| Crystal | Space group | expt. | Method | Mean atomic volume [Å3/atom] |
|---|---|---|---|---|
| ScV7O19 | P63mc | - | r2SCAN | 18.7 |
| orthorhombic zirconium digermanide | Cmcm, orthorhombic | volume = 17.78 Å³/atom (diffraction) | r2SCAN | 18.2 |
| Zr5In4C4 | P-3m1 | - | r2SCAN | 17.9 |
| tetragonal Cu$_2$BeSnSe$_4$ | I-4, tetragonal | - | r²SCAN+rVV10 | 21.3 |
| orthorhombic CsRuRh$_3$GeAs$_2$ | Cmmm, orthorhombic | - | r2SCAN | 21.0 |
| triclinic La$_{12}$H(NH)(NH$_2$)$_3$As$_{10}$ | P1, triclinic | - | r²SCAN+D4 | 21.7 |
| orthorhombic Fe$_2$ReIn | Cmcm, orthorhombic | - | r2SCAN | 16.1 |
| orthorhombic NaInGe$_2$ | C222$_1$, orthorhombic | - | r²SCAN+rVV10 | 23.3 |